First-principles data

We ran r²SCAN on cubic LiEu₂(CN₂)I₃ (Fd3̄m, no. 227) and found that its cell volume per atom is 24.4 Å^3/atom. As measured, it has a volume of 24.11 Å³/atom (293 K, diffraction).

We ran r²SCAN on Ni2AuTe3 (P-3m1) and found that its average Bader volume of Ni is 12.6 Å³, its average Bader volume of Au is 24.1 Å³ and its average Bader volume of Te is 26.5 Å³.

When tetragonal LaCo₄Sn₆ (I4̄2m, no. 121) is calculated with r²SCAN, the density of states at the Fermi level with spin-orbit coupling is 0.47 per eV per atom.

When tetragonal Mg₂TiRh₃ (P4/mmm, no. 123) is calculated with r²SCAN, the C11 is 259 GPa, the C12 is 111 GPa, the C13 is 99.3 GPa, the C33 is 218 GPa, the C44 is 75.8 GPa and the C66 is 84.5 GPa.